Task: estimate the HSE06 hybrid DFT result for francisite (BiClCu3O8Se2).
Answer: computed least direct gap 3.30 eV

Task: estimate the B3LYP result for cementite (Fe3C) in Pnma.
Answer: volume 10.4 Å³/atom
When it is measured, the volume is 9.67 Å³/atom (80 K, diffraction).

Q: What does r2SCAN meta-GGA give for Y3Ga5O12 in Ia-3d?
A: The volume is 11.6 Å³/atom.
Measurements on Y3Ga5O12 (Ia-3d) find a volume of 11.55 Å³/atom (diffraction).

Q: What does GGA-PBEsol give for AlB2-type B2Mn?
A: The longitudinal speed of sound is 9.37 km/s, the transverse speed of sound is 5.63 km/s and the Debye temperature is 942 K.
In the lab, it shows a Debye temperature of 632 K (calorimetric, low-temperature specific heat).